DFT results

Ba2ZnSbBi in Cmc21 by PET-OMat-S (machine-learned potential) → B0 29 GPa
ZrAg5 in P4/mmm by MACE-MPA-0 (machine-learned potential) → Hill-averaged shear modulus GH 24.53 GPa, E_Hill 67.19 GPa, c11 110.1 GPa, c12 62.25 GPa, c13 81.19 GPa, c33 104.4 GPa
C7H3ClN2O2 in P-1, pressure: 1.5 GPa by r2SCAN+D3(BJ) → lattice constant a 6.929 Å, cell length b 7.081 Å, unit-cell parameter c 7.562 Å, theoretical density 1.826 g/cm3, mean distance to the closest neighbouring atom 1.222 Å, shortest H–X distance (X in the first shell) 1.078 Å [measured: C7H3ClN2O2 (P-1): a = 7.226, b = 7.761, c = 7.797 Å (single crystal, 294 K, single-crystal X-ray diffraction, on the paper's own axes)]
ordered Sn0.5Ge0.5Se in Pm by rev-vdW-DF2 (remark: doubtful) → conduction-band effective mass 0.24 m_0